CaMnSb₂ (P4/nmm, tetragonal) (-1.5% biaxial strain in the (001) plane) was studied in r2SCAN, where its atomic volume equals 25.6 Å^3/atom.

HgMgTe₂ (R3m, rhombohedral) was studied in PBEsol, where its atomic volume equals 34.0 Å^3/atom.

CdSnAs₂ (Fdd2, orthorhombic) was studied in r2SCAN, where its atomic volume equals 28.4 Å^3/atom.

Within r2SCAN+D3(BJ), Cu₂Te (Cmcm, orthorhombic) (+1% biaxial strain in the (010) plane) is found to have a largest Te–ligand distance in the first coordination shell of 2.543 Å and a strain along the (010) plane normal of -1.052 %.

Within PBEsol, FeGa₃ (P4₂/mnm, tetragonal) (+4.5% shear strain between [100] and [001]) is found to have a me* of 0.90 m0.

SrCu₂O₃ (Pmmn, orthorhombic) (+1.6% biaxial strain in the (010) plane) was studied in LDA, where its atomic volume equals 12.9 Å^3/atom.

Within r2SCAN0, LiAg₂VS₃Se (Cm, monoclinic) is found to have a calculated VBM–CBM gap of 2.43 eV.

Within PBEsol, KAuCl₄ (P2₁/c, monoclinic) is found to have an atomic volume of 27.9 Å^3/atom. As measured, it has a volume of 27.61 Å³/atom (diffraction).

Within rev-vdW-DF2, Cu₂CrCl₆ (R3, rhombohedral) (on the lattice of Cu2MoCl6) is found to have a mean density of states in a window of roughly ±0.2 eV centred on EF of 0.873 states/eV per atom, a spin polarization near the Fermi level of 90.63 % and a maximum atom-resolved spin moment of 2.579 μ_B.

Within LDA, SbOI₃ (C2/m, monoclinic) is found to have a calculated VBM–CBM gap of 0.00 eV.

Within PBEsol, Ta₄Pd (Fmmm, orthorhombic) (on the lattice of Ta4Ni) is found to have a mean density of states in a window of roughly ±0.2 eV centred on EF of 1.020 states/eV per atom.

Within r2SCAN, Ti₃VMoN₅ (R3m, rhombohedral) is found to have a mean density of states in a window of roughly ±0.2 eV centred on EF of 0.515 states/eV per atom.